crystal  space group  case  experiment  method  remark  theoretical smallest direct gap [eV]
wurtzite GaAs (101̄0)  -  6.9 Å thick  bulk GaAs (cubic, F-43m): band gap = 1.42 eV (direct)  HSE06@PBE  -  1.769
ZrSiC₂ (101̄0)  P6₃mc  14.2 Å thick  -  HSE06@PBE  -  0.890
wurtzite AlAs  P63mc  (10-10) surface, 14.0 Å film  bulk AlAs (F-43m): smallest direct gap = 3.02 eV  r2SCAN  -  2.066
AgGaTe2  I-42d  (110) surface, 6.7 Å film  bulk AgGaTe2 (chalcopyrite, I-42d): band gap = 1.32 eV (298 K, direct)  HSE06@PBE  -  1.598
Sc₂S₂Se  I4̄m2  -  -  LDA  -  0.368
monoclinic InGaO3  C2/m  (100) surface, 6.3 Å film  bulk InGaO3 (β-Ga2O3 type, C2/m): band gap = 3.3 eV (approximate)  LDA  -  1.915
BN  Fmm2  sheet, 2 layers  BN (hexagonal layered, P63/mmc): smallest direct gap = 6.36 eV (film, 300 K, photocurrent excitation spectroscopy)  GLLB-SC  -  7.348
Lu₂O₃  -  (0001)-oriented slab, t ≈ 12 Å, outermost O atoms replaced with S  -  LAK  -  3.156
Al2TeSe  R3m  -  -  PBE+D3(BJ)  -  1.266
wolframite-type MgWO4  P2/c  (010) surface, 11.5 Å film  bulk MgWO4 (wolframite, monoclinic, P2/c): band gap = 4.06 eV  HSE06  -  4.961
monoclinic InSe  -  -  InSe (hexagonal layered): smallest direct gap = 1.4 eV  HSE06@PBE  -  1.658
4H-CdI2  P63mc  sheet, 1 layer  CdI2 (P63mc): smallest direct gap = 3.8 eV (at an unstated temperature, by optical reflectivity, on a single crystal)  HSE06@PBE  -  3.552
ordered Sc₀.₅In₀.₅N (112̄0)  R3̄m  11.5 Å thick  -  HSE06  -  1.291
ordered Sc₀.₆Al₀.₄N (100)  C2/m  8.8 Å thick  -  PBE  doubtful: the gap is so narrow that the bands may be crossed or inverted  0.093
Hf3S5Se  Cm  sheet, 2 layers  bulk Hf3S5Se (alloy, P-3m1): band gap = 1.73 eV (300 K, optical absorption edge)  HSE06@PBE  -  1.901
Mg₃SSeTe  P3m1  -  -  PBE0@PBE  -  2.895
KI  -  (001)-oriented slab, thickness ≈ 10 Å  -  PBEsol  -  4.009
InTe  R3m  -  InTe (I4/mcm): band gap = 0.22 eV (polycrystal, optical absorption)  LDA  doubtful: the gap is so narrow that the bands may be crossed or inverted  0.117
NaSc₂AgO₄  C2/m  -  -  LDA  -  2.816
ordered MoSe₀.₅Te₁.₅  Pmn2₁  -  -  r2SCAN+rVV10  -  0.940
MgHgZnTe₃ (112̄0)  P3m1  6.7 Å thick  -  r2SCAN  -  1.860
In2GaP3  Imm2  (100) surface, 8.1 Å film  -  HSE06@PBE  -  2.083
Sc2AlN3  I4/mmm  (001) surface, 19.6 Å film  -  r2SCAN  -  0.536
Pb5S4Se  R-3m  (11-20) surface, 4.2 Å film  -  PBEsol  -  1.701
BaWO₄ (110)  I4₁/amd  5.7 Å thick  -  HSE06@PBE  -  6.201
ordered Cd₀.₅Zn₀.₅Se (112̄0)  R3m  8.1 Å thick  bulk Cd0.5Zn0.5Se (alloy, F-43m): band gap = 2.1 eV (experimental value quoted from Adachi's 2009 compilation)  HSE06@PBE  -  2.552
NaCl-type BaO (110)  -  5.9 Å thick  bulk BaO (NaCl type, Fm-3m): smallest direct gap = 3.98 eV (single crystal, 2 K, direct gap at X point)  PBEsol  -  0.938
Cs₂AuCuO₂ (010)  C2/m  5.8 Å thick  -  PBEsol+U  -  1.523
zinc-blende Si₀.₅Ge₀.₅ (110)  -  9.8 Å slab, dangling bonds saturated with H  -  PW91  -  1.095
zinc-blende CdS (110)  -  6.2 Å thick  bulk CdS (sphalerite, F-43m): band gap = 2.42 eV (298 K)  HSE06@PBE  -  2.683
tungstenite (WS₂)  P6₃/mmc  2D sheet, 3 monolayers  bulk WS2 (P63/mmc): smallest direct gap = 1.97 eV (spectroscopic ellipsometry)  r2SCAN  -  1.955
perovskite LaScO₃ (001)  -  11.3 Å thick  bulk LaScO3 (Pnma): band gap = 6.0 eV (onset of optical conductivity)  HSE06+D3(BJ)-ATM  -  5.140